Calculated properties

crystal; symmetry; case; observed; theory; theoretical band gap [eV]
GaAl5; No. 12; (100) surface plane, 12.1 Å thick film; -; PBEsol; 0.00
MgTe; F-43m; (110) surface, 11.5 Å film; bulk MgTe (F-43m): band gap = 3.5 eV (quoted in the Experimental column of Table 1); LDA; 2.32